{"formula": "wurtzite GaN", "sg": "P63mc", "lab value": "highest zone-centre phonon 692 cm⁻¹ (300 K, inelastic x-ray scattering)", "xc": "PET-OMat-S (machine-learned potential)", "remark": "without LO-TO splitting", "highest phonon wavenumber at q = 0 (without LO–TO splitting) [cm⁻¹]": 670}
{"formula": "AgCu3Rh2", "sg": "Pm", "xc": "MACE-MPA-0 (machine-learned potential)", "remark": "without LO-TO splitting", "highest phonon wavenumber at q = 0 (without LO–TO splitting) [cm⁻¹]": 213}
{"formula": "HfW2S3Se3", "case": "sheet, +1% biaxial strain in its plane", "xc": "SevenNet-0 (machine-learned potential)", "remark": "without LO-TO splitting", "highest phonon wavenumber at q = 0 (without LO–TO splitting) [cm⁻¹]": 359}
{"formula": "Al2AsSb", "sg": "P-4m2", "case": "uniaxial ε_[110] = +2%, ε⊥ = 0", "xc": "DFT (PBEsol)", "remark": "without LO-TO splitting", "highest phonon wavenumber at q = 0 (without LO–TO splitting) [cm⁻¹]": 348}
{"formula": "B2 ZrRu", "sg": "Pm-3m", "case": "at 10 GPa", "xc": "revPBE", "remark": "without LO-TO splitting", "highest phonon wavenumber at q = 0 (without LO–TO splitting) [cm⁻¹]": 202}
{"formula": "RuNiAl2", "sg": "P4/mmm", "case": "-1% biaxial strain in the (001) plane", "xc": "PET-OMat-S (machine-learned potential)", "remark": "without LO-TO splitting", "highest phonon wavenumber at q = 0 (without LO–TO splitting) [cm⁻¹]": 374}
{"formula": "Mg2O6SiTi", "sg": "R3", "xc": "DFT (PBEsol)", "remark": "without LO-TO splitting", "highest phonon wavenumber at q = 0 (without LO–TO splitting) [cm⁻¹]": 719}
{"formula": "HgTe4Zn3", "sg": "P63mc", "xc": "Stillinger-Weber (force field)", "remark": "without LO-TO splitting", "highest phonon wavenumber at q = 0 (without LO–TO splitting) [cm⁻¹]": 273}
{"formula": "L12 Fe3Ga", "xc": "PET-OMat-S (machine-learned potential)", "remark": "without LO-TO splitting", "highest phonon wavenumber at q = 0 (without LO–TO splitting) [cm⁻¹]": 276}
{"formula": "AuO4Re", "sg": "I41/a", "xc": "DFT (r2SCAN)", "remark": "doubtful: it relaxed to a cell whose proportions differ from the given one's by over 8%; without LO-TO splitting", "highest phonon wavenumber at q = 0 (without LO–TO splitting) [cm⁻¹]": 932}
{"formula": "alpha-SSn", "case": "-2.4% isotropic strain within the (100) plane", "xc": "DFT (LDA)", "remark": "without LO-TO splitting", "highest phonon wavenumber at q = 0 (without LO–TO splitting) [cm⁻¹]": 264}
{"formula": "N2OSiTi", "sg": "Cc", "case": "+1.2% isotropic strain within the (001) plane", "xc": "MACE-MPA-0+D3(BJ) (machine-learned potential)", "remark": "doubtful: it relaxed to a cell whose proportions differ from the given one's by over 8%; without LO-TO splitting", "highest phonon wavenumber at q = 0 (without LO–TO splitting) [cm⁻¹]": 894}